HSE06 run on α-Ca(BH₄)₂ in Fddd, no. 70 finished: calculated Eg = 6.29 eV
PBE, for the best-conducting or the mean polarisation run on Y₂Pd₂Pb in P4/mbm, no. 127, wavelength: 633, thickness: 10 finished: Epl of the lowest plasmon mode (best-conducting or average polarization) = 12.28 eV
r2SCAN+rVV10 with independent particles and HSE06's gap, at long wavelengths run on Hg₃SnF₆ in P-1, no. 2 finished: static birefringence Δn (IPA) = 0.705, n(0) (IPA) = 2.11
vdW-DF3-opt2 run on SbTe₂ in P-3m1, no. 164 finished: heat of formation = -0.04 eV/atom
r2SCAN run on Sc3FeC4 in Immm finished: density = 4.42 g cm⁻³, energy relative to the most stable decomposition products = -17 meV/atom, cohesive energy = 6.40 eV/atom, N(EF) = 0.25 per eV per atom
r2SCAN+rVV10 run on CaHSeI in C2/m finished: volume = 28.9 Å³ per atom
optB86b-vdW run on SrMg₄Sb₂Te₂ in R-3m, no. 166 finished: density = 4.43 g cm⁻³, energy relative to the most stable decomposition products = 39 meV/atom
r2SCAN run on SrCa₃SnS₅ in P1, no. 1 finished: density = 3.29 g cm⁻³, cohesive energy = 4.64 eV/atom
the Bethe-Salpeter equation (on r2SCAN's bands) run on Zn₂H₃(BF₄) in C2, no. 5 finished: Bethe-Salpeter binding energy Eb of the first singlet exciton = 1.333 eV, splitting between the lowest singlet and the lowest bright exciton = 0.000 meV, energy of the first non-dark singlet exciton relative to the lowest singlet = 0.000 meV, total oscillator strength density of the lowest-lying bright exciton = 4.73 per nm³, f_osc (first bright exciton, optimal polarization) = 14.2 per nm³, singlet–triplet energy gap ΔEST = 374.2 meV
r2SCAN run on Ra₂BeF₆ in Fm-3m, no. 225 finished: electronic dielectric constant = 2.49, frequency of the lowest Γ-point optical mode = 87 cm-1, highest Γ-point phonon frequency including LO–TO splitting = 586 cm-1
r2SCAN+rVV10 with independent particles and HSE06's gap, where absorption reaches 1 per μm run on ScCl₂F in Immm, no. 71 (remark: by direct transitions alone, 0.23 eV above the indirect gap) finished: E(α = 1 μm⁻¹) = 5.24 eV
Boltzmann equation in PET-MAD, on a structure that the potential relaxed and DFT didn't run on LiBiPd₂O₄ in P4/nmm, no. 129, temperature: 300 finished: direction-averaged lattice thermal conductivity at 300 K from the phonon BTE with a machine-learning interatomic potential = 10.64 W/(m K), BTE-calculated κ_latt in the direction of easiest heat flow at 300 K (ML interatomic potential) = 13.49 W/(m K), MLIP-BTE phonon thermal conductivity at 300 K, minimised over all directions = 4.95 W/(m K), lattice thermal conductivity anisotropy ratio κ_max/κ_min at 300 K (BTE, machine-learned potential) = 2.72, average isotopically pure lattice thermal conductivity at 300 K (BTE, machine-learning potential) = 11.14 W/(m K), mean frequency-normalised phonon linewidth at 300 K from MLIP-based Boltzmann transport = 0.9 %
r2SCAN run on SiN in Cmc2₁, no. 36 finished: heat of formation = -0.98 eV/atom
PBEsol, quasi-harmonic to first order run on cristobalite-like BPO₄ finished: average linear thermal expansion coefficient at 300 K (PBEsol) = 6.5 ppm/K, PBEsol mean coefficient of linear thermal expansion (CLTE) between 300 and 1000 K = 8.8 ppm/K, PBEsol Grüneisen parameter γ at 300 K = 0.49, a-axis thermal expansion coefficient at 300 K (PBEsol) = 10.3 ppm/K, b-axis coefficient of thermal expansion αb at 300 K calculated with PBEsol = 10.3 ppm/K, PBEsol thermal expansion coefficient of lattice parameter c at T = 300 K = -1.1 ppm/K; vs experiment: linear thermal expansion coefficient = 9 10⁻⁶/K (298 to 1273 K), linear thermal expansion coefficient = 12.9 10⁻⁶/K (powder, in the basal plane, 298 to 1173 K, high-temperature X-ray diffraction), linear thermal expansion coefficient = 2.1 10⁻⁶/K (powder, along c, 298 to 1173 K, high-temperature X-ray diffraction)
r2SCAN run on Sb₂(AsO₄)(PO₄) in P2₁/m, no. 11 finished: volume = 14.6 Å³ per atom
r2SCAN+rVV10 run on CuAl₂Se₃Br₂ in P-3m1, no. 164 finished: volume = 25.5 Å³ per atom
r2SCAN run on Pd₅AgSe in P4/mmm, no. 123 finished: density = 10.53 g cm⁻³, energy relative to the most stable decomposition products = 2 meV/atom, cohesive energy = 3.84 eV/atom, N(EF) = 0.38 per eV per atom
r2SCAN run on BiZnO3 in R3 finished: total magnetic moment per atom = 0.00 μ_B/atom
DD-r2SCANH with spin-orbit coupling run on Li₂Ge₂O₅ in Ccc2, no. 37 finished: difference between the lowest direct and fundamental band gaps (E_dir − Eg) in DD-r2SCANH = 0.13 eV
r2SCAN run on wurtzite BAs in P6₃mc, no. 186 finished: bulk modulus = 141 GPa; vs experiment: BAs (zinc blende, F-43m): bulk modulus = 148 GPa
r2SCAN run on LiSiBO₄ in I-4, no. 82 finished: phonon thermal conductivity κph in the direction where it is highest, from the Boltzmann equation with r2SCAN at 300 K = 28.44 W/(m K), cutoff MFP giving half of the total lattice thermal conductivity at 300 K by the BTE with the r2SCAN meta-GGA = 43.3 nm, isotopically pure average lattice thermal conductivity at 300 K (r2SCAN, BTE) = 28.56 W/(m K), 4-phonon to total scattering rate ratio for heat-carrying modes (phonon BTE, r2SCAN, 300 K) = 6 %
HSE06 run on Na₂TiTeO₆ in R3, no. 146 finished: calculated Eg = 4.49 eV
r2SCAN run on Ba₃Hf₂O₇ in I4/mmm, no. 139 finished: heat of formation = -3.52 eV/atom
the Bethe-Salpeter equation (on r2SCAN's bands) run on CsCuCdI₆ in P2, no. 3, gap: HSE06 finished: Bethe-Salpeter binding energy Eb of the first singlet exciton = 0.454 eV, splitting between the lowest singlet and the lowest bright exciton = 0.000 meV, energy of the first non-dark singlet exciton relative to the lowest singlet = 0.000 meV, total oscillator strength density of the lowest-lying bright exciton = 3.76 per nm³, f_osc (first bright exciton, optimal polarization) = 11.3 per nm³, singlet–triplet energy gap ΔEST = 96.4 meV